Ga₃AlS₆ in R3, rhombohedral
functional: MACE-MPA-0 (machine-learned potential)
cell volume per atom: 19 A^3/atom

InBi in P6₃/mmc, hexagonal
functional: DFT (PBE)
DOS near EF (about ±0.2 eV): 0.588 states/eV per atom
mean carrier speed at the Fermi energy: 8.500 10⁵ m/s

PtSe₂, atomically thin sheet, in-plane uniaxial ε = -0.5%, ⊥ shortest lattice translation
functional: r2SCAN meta-GGA
remark: without LO-TO splitting
highest-frequency Γ mode without LO–TO splitting: 232 cm⁻¹

InGaPSb in R3m, rhombohedral
functional: revTPSS
DOS near EF (about ±0.2 eV): 0.131 states/eV per atom

Cu3Ni2 in P4/mmm
functional: revTPSS
remark: doubtful
DOS near EF (about ±0.2 eV): 0.923 states/eV per atom

Sc₂SeTe₂, atomically thin sheet
functional: revPBE
electron affinity: 4.8 eV

MgSnO₂ in Imma, orthorhombic
functional: DFT (PBE)
remark: doubtful
hole effective mass (harmonic mean over directions): 1.242 m_0

Ba₄MnO₅ in I4/m, tetragonal
functional: PBE+U
maximum atom-resolved spin moment: 4.620 Bohr magnetons

β-CuCl, +1% equibiaxial strain in (0001)
functional: B3LYP
theoretical energy gap: 2.0 eV
expt.: unstrained CuCl (zincblende, F-43m): band gap = 3.4 eV

Si2CGe in P3m1
functional: r2SCAN meta-GGA
remark: without LO-TO splitting
highest-frequency Γ mode without LO–TO splitting: 720 cm⁻¹

Ni₂Y in Fd3̄m, cubic
functional: r2SCAN meta-GGA
Poisson's ratio (Voigt–Reuss–Hill average): 0.329
polycrystalline longitudinal elastic wave velocity vl: 5.056 km/s
transverse acoustic velocity vT in polycrystalline form: 2.550 km/s
θD from the mean sound velocity: 344.6 K
expt.: Ni2Y (F-43m): Debye temperature = 295 K (polycrystal, calorimetric, Cp/T against T² below 4 K)

ZnGa2S4 in Ama2
functional: PBE+D4
relative energy vs. I4̄ ordering: 18.21 meV per atom

CsNaF2 in R-3m, +1% biaxial strain in the (0001) plane
functional: DFT (PBE)
out-of-plane strain ε⊥ for the (0001) orientation: -0.686 %

Fe in Fm3̄m, cubic
functional: DFT (PBEsol)
DOS near EF (about ±0.2 eV): 1.636 states/eV per atom
mean carrier speed at the Fermi energy: 3.779 10⁵ m/s
spin polarisation in the vicinity of the Fermi level: -8.25 %
Hill shear modulus: 188.6 GPa
polycrystalline Young's modulus (Hill): 467.8 GPa
elastic constant C44: 261.6 GPa
expt.: Fe (Im-3m): Young's modulus = 210 GPa (welded); Fe (bcc, Im-3m): shear modulus = 81.6 GPa

C54 TiGe₂, [001]–[010] shear strain: +1.5%
functional: DFT (PBEsol)
DOS near EF (about ±0.2 eV): 0.357 states/eV per atom
strain energy: 0.686 meV per atom
shear stress component: 0.948 GPa

NbWMoSi6 in Fmm2, -2.4% biaxial strain in the (001) plane
functional: DFT (PBEsol)
DOS near EF (about ±0.2 eV): 0.271 states/eV per atom
strain energy: 29.89 meV per atom
average in-plane stress (σxx + σyy)/2 (tensile > 0): -15.26 GPa

Pb₂SiN₂Cl₂ in C2/m, monoclinic, at p = 2 GPa
functional: HSE06 hybrid DFT
theoretical smallest direct gap: 3.357 eV

TaWCN in Cm, monoclinic
functional: DFT-LDA
D(EF): 0.099 states/eV per atom

TaAl₁₂ in Im3̄, cubic
functional: DFT (PBEsol)
cell volume per atom: 17 A^3/atom

TaNbC₂ in P4/mmm, tetragonal
functional: DFT (PBE)
DOS near EF (about ±0.2 eV): 0.336 states/eV per atom
mean carrier speed at the Fermi energy: 8.659 10⁵ m/s

YScInN₃ in P3m1, trigonal, -1% uniaxial strain parallel to [0001]
functional: PET-OMAD-S (machine-learned potential)
cell volume per atom: 13 A^3/atom

Ba₃SiSe in P3m1, trigonal, lattice parameters set to Sr₃SiSe values
functional: vdW-DF-cx
theoretical smallest direct gap: 0.491 eV

Cd2HgS3 in I-4m2, -2% biaxial strain in the (001) plane
functional: DFT-LDA
cell volume per atom: 24 A^3/atom

ReO3-type WO₃, +1.6% (110) biaxial strain, out-of-plane dimension fixed
functional: PET-OMat-S (machine-learned potential)
frequency of the lowest Γ-point optical mode (negative values denote imaginary frequencies): -268.2 cm⁻¹